Calculations on Ba2SeS2 (C2/m) with PBEsol yield an enthalpy of formation of -1.71 eV/atom. Calculations on NaSrLaBr6 (P3) with r²SCAN yield an average volume per atom of 29.4 Å³ per atom. Calculations on Hf2ZrTiN4 (P-6m2) with HSE06 yield a calculated bandgap energy of 0.00 eV. With PBEsol, we obtain for Ga5P4As (I-4m2) (remark: doubtful) an electron effective mass of 0.29 m_e. With PET-OMAD-S (machine-learned potential), we obtain for Ta2W5 (R-3m) an average volume per atom of 16.2 Å³ per atom. With r²SCAN, we obtain for BaSr2ZnSi2O8 (P-3m1) (under biaxial strain of -2.25% in the (11-20) plane) a lattice constant a of 5.440 Å, a lattice parameter c of 6.871 Å, a density of 5.197 g/cm^3, a mean nearest-neighbour (NN) spacing of 1.828 Å, a minimum first-shell distance around O of 1.590 Å and a maximum distance from O to its first-shell neighbors of 1.639 Å. With r²SCAN, we obtain for Mg2ZnCd3Se6 (P1) a harmonic average of the effective mass of holes over crystal directions of 0.451 m_e, a Hill-averaged shear modulus G_H of 17.39 GPa, a VRH-averaged elastic modulus E of 46.97 GPa, a frequency of the highest optical mode at Γ in the computed cell of 285.6 cm-1, a MgZn2Se3–MgCd2Se3 mixing energy (Cmc21 endmembers as reference) of 3.223 meV atom⁻¹ and a Poisson's ratio ν_H in the Hill approximation of 0.351. With PET-OMAD-S (machine-learned potential), we obtain for La3Y2LuSb3Bi3 (Cm) an average volume per atom of 32.0 Å³ per atom. Calculations on Zn4Si (I4/m) with HSE06 (remark: without LO-TO splitting) yield an ω_max(Γ) of 179 cm-1. Calculations on magnesium zirconium trioxide (Imma) with HSE06 yield an average volume per atom of 11.8 Å³ per atom. Calculations on HfSeS (P-3m1) (SL with (m, n) = (2, 2)) with r2SCAN+D3(BJ) yield an isotropic average of the lattice thermal conductivity tensor at 300 K of 10.35 W/m-K, a 300 K lattice thermal conductivity (LTC) transverse to the c axis of 14.56 W/m-K, a c-axis κ_lat at 300 K of 1.915 W/m-K and a Tr(κ_L)/3 at 300 K with zero isotopic mass variance of 10.46 W/m-K. Calculations on RhPd (P-6m2) (constrained to the PtPd lattice) with HSE12 yield a net spin moment of 1.00 μB/atom. With HSE06, we obtain for KMgBiBr6 (P312) an enthalpy of formation of -1.39 eV/atom. With PET-OMAD-S (machine-learned potential), we obtain for BaMgTe2 (Pnma) an isotropic average of the lattice thermal conductivity tensor at 300 K of 0.804 W/m-K and a Tr(κ_L)/3 at 300 K with zero isotopic mass variance of 0.815 W/m-K. Experimentally, unstrained ZnTe (F-43m) has a volume of 28.22 Å³/atom (diffraction). With PET-OMat-S (machine-learned potential), we obtain for cubic zinc telluride (+1.2% [001] uniaxial strain) an average volume per atom of 29.6 Å³ per atom. With r²SCAN, we obtain for TaNb2Co2Mo (Cmmm) (constrained to the TaNb2W2Mo lattice) a net spin moment of 0.54 μB/atom. Calculations on BeCd3SeTe3 (P3m1) with r2SCAN50+SOC yield a calculated lowest direct bandgap of 3.344 eV. With WC, we obtain for La2C (P4/mmm) an enthalpy of formation of 0.07 eV/atom. Calculations on Al4SnSiTe2 (I-4) with HSE06 yield a calculated lowest direct bandgap of 1.535 eV. Calculations on Si4C3Ge (I-42m) (-0.8% uniaxial strain along [001]) with PET-OMAD-S (machine-learned potential) yield a strain energy E_s of 0.495 meV atom⁻¹ and a uniaxial stress (+ tensile, − compressive) of -1.603 GPa. With LDA, we obtain for MnNi2 (Fd-3m) (remark: not the ground state) a calculated bandgap energy of 0.00 eV. Calculations on HgCd3Te4 (I-42m) with r²SCAN yield an elastic stiffness constant C33 of 51.53 GPa, an elastic stiffness constant C44 of 19.89 GPa, a Poisson's ratio ν_H in the Hill approximation of 0.344, a v_L (polycrystal) of 3.098 km s⁻¹, an isotropic aggregate V_S of 1.509 km s⁻¹ and a Debye temperature Θ_D from the average sound velocity of 153.8 K. Calculations on HfZrGe2 (R-3m) with BEEF-vdW yield a density of states N(E) averaged over approximately E_F ± 0.2 eV of 0.257 states/eV per atom and a mean Fermi speed of 4.800 10⁵ m/s. Calculations on Ba2CuAgC (P4/mmm) with SOGGA yield a density of states N(E) averaged over approximately E_F ± 0.2 eV of 0.436 states/eV per atom.